First-principles data

* TiAlMoNi (Cmm2): DFT (PBEsol) average volume per atom 14 Å^3/atom
* PdAu7 (Fm-3m): SG4 average volume per atom 17 Å^3/atom
* C15 NbCr2: AM05 average volume per atom 13 Å^3/atom; vs observed: volume 14.13 Å³/atom (diffraction)
* La2Ag3NiAl2 (P3m1): r2SCAN meta-GGA average volume per atom 22 Å^3/atom
* TiN, +1% biaxial strain in the (001) plane: PET-MAD-S 1.6 (machine-learned potential) average volume per atom 10 Å^3/atom; vs observed: unstrained TiN (Fm-3m): volume 9.51 Å³/atom (diffraction)
* YFI2 (P63/mmc), -1.5% biaxial strain in the (11-20) plane: rVV10 average volume per atom 28 Å^3/atom
* Hf2TaSe4Te2 (P3m1): HSE06+D3(BJ) average volume per atom 24 Å^3/atom
* K2AuBr2Cl2 (Cmmm): r2SCAN meta-GGA average volume per atom 32 Å^3/atom